Simulation summary

Within MACE-MPA-0 (machine-learned potential), Al7As4Sb3 (R3, #146) (+2.4% uniaxial strain along [0001], other dimensions held) is found to have an E_strained − E_unstrained of 5.246 meV per atom and an axial stress under uniaxial loading (tensile positive) of 2.633 GPa.

C18H10Cl2O2S2 (P-1, #2) was studied in r²SCAN+D3(BJ), where its lattice parameter b equals 8.759 Å, its unit cell dimension c equals 11.20 Å, its mass per unit volume equals 1.750 g/cm³, its mean distance to the closest neighbouring atom equals 1.266 Å, its shortest O nearest-neighbour distance equals 1.225 Å and its maximum distance from O to its first-shell neighbors equals 1.225 Å. As measured, C18H10Cl2O2S2 (P-1) has a = 3.861, b = 8.825, c = 11.232 Å (single crystal, 130 K, single-crystal X-ray diffraction, on the paper's own axes).

Within DFT (PBEsol), B2 lanthanum bismuthide is found to have a V/N of 31.6 Å3/atom.

Within DFT (r2SCAN), Au2CrNi (I-4m2, #119) (-1.2% uniaxial strain along [110]) is found to have a DOS near E_F (about ±0.4 eV) of 0.817 states/eV per atom and a largest on-site spin moment of 3.596 μB.

Zn4Pb3SiAs8 (C2) was studied in DFT (PBEsol), where its V/N equals 25.0 Å3/atom.

Within DFT (PBEsol), Ag3F7Hf (Cm, #8) (-1.2% uniaxial strain along [100]) (remark: doubtful) is found to have a reciprocal of the direction-averaged inverse hole effective mass of 5.680 m0.

CoTa (Pm-3m, #221) was studied in hybrid DFT (HSE06) (remark: not the ground state), where its DOS near E_F (about ±0.2 eV) equals 0.203 states/eV per atom, its spin polarisation of the electronic states near the Fermi level equals 25.38 % and its largest on-site spin moment equals 1.885 μB.

Cd3Cl3Sb (Pm, #6) was studied in hybrid DFT (HSE06), where its Debye characteristic temperature from elastic data equals 132.2 K.

Within DFT (PBEsol), CdF6Pt (P-31c, #163) is found to have a formation energy of -1.68 eV atom⁻¹.

AsPb (C2/m, #12) was studied in rev-vdW-DF2, where its V/N equals 30.5 Å3/atom.

AuCaIr (Imma, #74) was studied in hybrid DFT (HSE06), where its formation energy equals -0.44 eV atom⁻¹.

BaBiY (I4/mmm, #139) was studied in hybrid DFT (HSE06) (remark: doubtful: it includes the strain energy of another functional's geometry), where its formation energy equals -0.85 eV atom⁻¹.

Within DFT (r2SCAN), L10 FePd (P4/mmm) is found to have a V/N of 13.7 Å3/atom.

CCrNTi3 (Amm2, #38) (spins up-up-down) was studied in DFT (PBEsol), where its DOS near E_F (about ±0.4 eV) equals 0.594 states/eV per atom, its spin polarisation of the electronic states near the Fermi level equals -0.59 %, its largest on-site spin moment equals 0.401 μB and its E − E(FM start) equals -1.521 meV per Cr atom.

Ag2SrTe2 (C2/c, #15) was studied in HISS, where its calculated lowest direct band-gap energy E_dir equals 2.126 eV, its reciprocal of the direction-averaged inverse hole effective mass equals 0.415 m0, its modulus of rigidity (Hill average) equals 11.99 GPa, its Young's modulus (Voigt–Reuss–Hill average) equals 32.07 GPa, its relative energy E_rel (reference: P-3m1 structure) equals 80.96 meV per atom and its Poisson's ratio ν_H in the Hill approximation equals 0.337.

Hf3AlAs (Cmcm) was studied in hybrid DFT (HSE06), where its DOS near E_F (about ±0.2 eV) equals 0.477 states/eV per atom.

CO2 (P42/mnm) (at 1 GPa) was studied in PBEsol+D3, where its calculated lowest direct band-gap energy E_dir equals 7.139 eV.

Within DFT (r2SCAN), B2 NiTi (Pm-3m, #221) is found to have a lattice constant a of 2.989 Å, a mass per unit volume of 6.625 g/cm³, a mean distance to the closest neighbouring atom of 2.589 Å, a shortest Ti nearest-neighbour distance of 2.589 Å and a maximum distance from Ti to its first-shell neighbors of 2.589 Å. In experiments on NiTi (Pm-3m), a = 2.996 Å (cubic, X-ray diffraction) and the density is 6.45 g/cm³ (austenite).

Within DFT (PBEsol), AgMn2Nb3 (P4/mmm, #123) is found to have a V/N of 15.1 Å3/atom.

Within DFT (r2SCAN), AsKSeTe (R3m, #160) is found to have a calculated lowest direct band-gap energy E_dir of 1.499 eV.

NiZrO3 (R-3) was studied in DFT (r2SCAN), where its V/N equals 11.4 Å3/atom.

Within HSE06@PBE, GaInN2 (P3m1, #156) is found to have a calculated electronic band gap of 1.23 eV. As measured, In0.5Ga0.5N (alloy, wurtzite, P63mc) has a band gap of 1.75 eV (film, 295 K, optical absorption).

Within DFT (PBEsol), Pb5HgS6 (C2/m) (+1.6% biaxial strain in the (001) plane, other dimensions held) is found to have an electron band mass of 0.21 m0.

Within rev-vdW-DF2, CH3Cl (P21/c, #14) (at 4 GPa) is found to have an electron band mass of 1.21 m0.

Cu2GaMn (Fm-3m, #225) was studied in DFT (PBEsol) (remark: without LO-TO splitting), where its highest optical phonon frequency at Γ equals 234 cm-1.

Fe4Mn (C2/m, #12) was studied in PBEsol+DMFT, where its highest long-lived on-site d-electron moment in the paramagnetic (PM) phase equals 1.803 μB and its largest instantaneous d-shell moment m_inst equals 2.616 μB.

Within hybrid DFT (HSE06), B2In5N8Sc (P3m1, #156) is found to have an electron band mass of 0.18 m0.

monoclinic strontium aluminate (-0.5% biaxial strain in the (100) plane) was studied in rigid-ion Morse (force field), where its E_strained − E_unstrained equals 0.204 meV per atom and its mean in-plane stress σ_∥ (positive = tensile) equals -0.512 GPa.

Within LAK, α-nitrogen (N) (started as P213) (remark: doubtful: it includes the strain energy of another functional's geometry) is found to have a relative energy E_rel (reference: R-3c structure) of -0.45 meV per atom.

Cu3InS4Sr (Ama2, #40) was studied in PET-OMat-S (machine-learned potential), where its K_0 equals 58 GPa.

Zr2TiMoN4 (P2/m) (+1.5% biaxial strain in the (100) plane) was studied in PET-MAD-S 1.6 (machine-learned potential), where its V/N equals 11.1 Å3/atom.

CrLi2NaO4 (I-42m, #121) (at 2.5 GPa) was studied in DFT (r2SCAN), where its DOS near E_F (about ±0.2 eV) equals 0.266 states/eV per atom, its spin polarisation of the electronic states near the Fermi level equals 100 % and its largest on-site spin moment equals 0.983 μB.